Calculated properties

Compound; Space group; System; Theory; Remark; Result; experiment
trigonal Hf₃TaWSi₃N; No. 162; -; DFT-PBEsol; -; "shear modulus 137 GPa; elastic modulus 339 GPa"; -
Cs6Ga13Ge13As8; F-43m; -; DFT-r2SCAN; -; ΔH_f -0.29 eV atom⁻¹; -
tetragonal PbTiSnO₆; No. 102; -; DFT-HSE06; -; theoretical E_gap 2.99 eV; -
Sc5Pd4Pt5ZnSn4; I-4; -; DFT (LDA); -; magnetization M 0.00 μB per atom; -
triclinic Y₈AgIn₇O₂₄; No. 2; -; r²SCANh; -; magnetization M 0.00 μB per atom; -
PdPtBi2; P-3m1; (11-20) surface, sites: 2; RPA, on RPBE's structures; -; ΔE_ads of CO at the RPA level -0.77 eV; -
orthorhombic Ta₃Ru₁₂Ga₁₀Ge; No. 38; -; DFT-r2SCAN; -; volume per atom 14.1 A^3/atom; -
rhombohedral Mg₃Cd(O₂)F₆; No. 148; (3-1-21) face; r²SCAN+rVV10; perhaps lowered by a distortion; γ_surf 0.81 J/m^2; -
chalcopyrite MgSiAs₂; No. 122; -; r²SCAN, Reuss's bound at 300 K; -; bulk modulus in the Reuss approximation at T = 300 K from the r2SCAN meta-GGA 63.5 GPa; -
SrSi; I41/acd; -; DFT-r2SCAN; -; magnetization M 0.00 μB per atom; -
monoclinic La₆Ac₂O₁₀NF; No. 6; -; DFT-r2SCAN; -; "mass density 7.18 g/cm³; signed distance to the hull of all other phases (positive above) 20 meV/atom; cohesive energy per atom 6.74 eV atom⁻¹"; -
orthorhombic LaGa₆; No. 63; (101) face; DFT-r2SCAN; -; vacuum work function 4.08 eV; -
trigonal In₆W₄Se₁₇; No. 149; -; DFT-r2SCAN; -; magnetization M 0.00 μB per atom; -
cubic MgPtGa; No. 216; -; DFT-r2SCAN; -; bulk elastic modulus 103 GPa; -
rhombohedral CeCmO₄; No. 166; -; DFT-r2SCAN; the magnetic order is undecided; "largest local moment 5.87 μ_B; magnetization 0.88 T; energy of the lowest non-ferromagnetic order relative to the ferromagnetic state 3 meV per magnetic atom"; -
Ru4Ir6Sb11Te9; P1; -; r²SCAN+rVV10; -; "shear modulus 79 GPa; elastic modulus 198 GPa"; -
tetragonal Be₄Te₃Se; No. 121; (110) face; r²SCAN+rVV10; -; γ_surf 0.60 J/m^2; -
orthorhombic K₂TiAs₂; No. 72; -; r²SCAN+rVV10; -; "mass density 2.98 g/cm³; signed distance to the hull of all other phases (positive above) -31 meV/atom; cohesive energy per atom 3.38 eV atom⁻¹"; -
tetragonal Na₂PtCuAl₄Ge₂; No. 139; -; DFT-PBEsol; -; bulk elastic modulus 56 GPa; -
Heusler Ni₂MnIn; -; -; DFT-r2SCAN; -; magnetization M 1.21 μB per atom; saturation moment per atom = 1.1 μB (powder, ground-state spontaneous magnetisation)
In16Mo8O47Se; Pm; -; r²SCANh; -; theoretical E_gap 1.08 eV; -
hexagonal NiPt; No. 194; (20-21) face; DFT-r2SCAN; -; vacuum work function 5.17 eV; -
tetragonal Ti₂Ru₄SnGe; No. 141; -; DFT-HSE06; -; "theoretical smallest valence-to-conduction band separation at the same k-point 0.72 eV; theoretical E_g^SOC 0.71 eV"; -
hexagonal Ni₂TaSi; No. 194; (11-20) face, spin-paired calculation; DFT-PBEsol; -; vacuum work function 5.18 eV; -
orthorhombic YIrZn; No. 62; (101) face; DFT-r2SCAN; -; γ_surf 1.40 J/m^2; -
rhombohedral YHfN₂; No. 166; -; DFT-PBEsol; -; ΔH_f -1.93 eV atom⁻¹; -
monoclinic Ba₁₅V₃₂Sb₂O₈₃(SeO₃)₁₅; No. 6; -; DFT-HSE06; -; theoretical E_gap 1.87 eV; -
Ta3Ru; Fm-3m; -; DFT-r2SCAN; -; volume per atom 16.6 A^3/atom; -
tetragonal Hf₂RuPdAs₂; No. 122; -; DFT-r2SCAN; -; "mass density 10.57 g/cm³; signed distance to the hull of all other phases (positive above) 82 meV/atom; cohesive energy per atom 5.64 eV atom⁻¹"; -
orthorhombic Ni₅Al₆; No. 71; -; DFT-r2SCAN; -; r.m.s. velocity on the Fermi surface 5.42 10⁵ m/s; -
rhombohedral Zr₃Hg₂CN; No. 160; -; DFT-r2SCAN; -; magnetization M 0.00 μB per atom; -
Sc4InN5; I4/m; -; DFT-r2SCAN; -; "mass density 5.21 g/cm³; signed distance to the hull of all other phases (positive above) 59 meV/atom; cohesive energy per atom 5.94 eV atom⁻¹"; -